CdHg₄Te₅ (space group Imm2) by PET-MAD-S 1.6 (machine-learned potential) -> average volume per atom 35.5 A^3/atom
SrSc2SnO6 (space group R3) by HSE06 -> average volume per atom 12.8 A^3/atom
Zr₈Ga₄B₃C (space group R3̄m) by r²SCAN -> average volume per atom 17.5 A^3/atom
Fe₆Ga (space group R3̄m) by PBEsol -> average volume per atom 11.2 A^3/atom
Ba₃Ag₂Zn₄ (space group C2/m) by PBEsol -> average volume per atom 27.2 A^3/atom
InAl3P3Sb (space group Cm) by GFN1-xTB (tight binding) -> average volume per atom 23.1 A^3/atom
SrPtZn (space group P4/nmm) by PET-MAD-S 1.6 (machine-learned potential) -> average volume per atom 23.0 A^3/atom
Pb3SnSe2Te2 (space group Cm) by PET-OMat-S (machine-learned potential) -> average volume per atom 32.2 A^3/atom
Pd₄Ag (space group Immm) by PBEsol -> average volume per atom 14.9 A^3/atom
Pb₂HgSnTe₂Se₂ (space group P2/m) by r²SCAN -> average volume per atom 30.2 A^3/atom
Y2Pt3Cu (space group P63/mmc) by r²SCAN -> average volume per atom 18.1 A^3/atom
Ba2Hf2ZrO8 (space group C2/m) by r²SCAN -> average volume per atom 16.4 A^3/atom
InAl₃N₄ (space group R3m) by SevenNet-0 (machine-learned potential) -> average volume per atom 11.9 A^3/atom
BaIrPdIn₂ (space group P4/nmm) by PBEsol -> average volume per atom 23.5 A^3/atom
ZrNi₈ (space group I4/mmm) by PBEsol -> average volume per atom 11.4 A^3/atom
PdGe₃P₂ (space group P1) by HISS -> average volume per atom 18.3 A^3/atom
MgScCu₂Ga₂ (space group P3̄m1) by r²SCAN+D3(BJ) -> average volume per atom 15.6 A^3/atom
TiRuFeAl (space group F4̄3m) by r²SCAN -> average volume per atom 13.2 A^3/atom
CdAlAsS (space group R3m) by PBEsol -> average volume per atom 23.5 A^3/atom
SnGe₂SiS₈ (space group P2) by revPBE0 -> average volume per atom 26.3 A^3/atom
Ga6AsP4Sb (space group P1) by GFN1-xTB (tight binding) -> average volume per atom 24.7 A^3/atom
ZrTaC₂ (space group C2/m) by MACE-MPA-0 (machine-learned potential) -> average volume per atom 12.0 A^3/atom
Sc₂Hf₂PdPt₁₁ (space group I4/mmm) by MACE-MPA-0 (machine-learned potential) -> average volume per atom 16.3 A^3/atom
Mg₂Zr₆Co₅Ru₃ (space group Pm) by MACE-MPA-0 (machine-learned potential) -> average volume per atom 16.1 A^3/atom
In₂S₃ (space group R3̄c) by MACE-MPA-0 (machine-learned potential) -> average volume per atom 22.6 A^3/atom [expt.: volume 21.83 Å³/atom (diffraction)]
La6Co2Pd (space group P-31m) by PET-OMat-S (machine-learned potential) -> average volume per atom 32.6 A^3/atom
VNi₅P (space group P4/mmm) by r²SCAN -> average volume per atom 11.3 A^3/atom
Zr₄Mo₄Si₃Ge (space group Pm) by r²SCAN -> average volume per atom 17.0 A^3/atom
Zr₃PdNiCuAl₃ (space group P6̄) by HSE06 -> average volume per atom 16.7 A^3/atom
SrMgPt₂Si₂ (space group P3̄m1) by r²SCAN -> average volume per atom 19.2 A^3/atom
TlGaSe₂ (space group I4/mcm) by r²SCAN -> average volume per atom 26.7 A^3/atom [expt.: volume 26.01 Å³/atom (diffraction)]
TiMo₈ (space group C2/m) by MACE-MPA-0 (machine-learned potential) -> average volume per atom 15.7 A^3/atom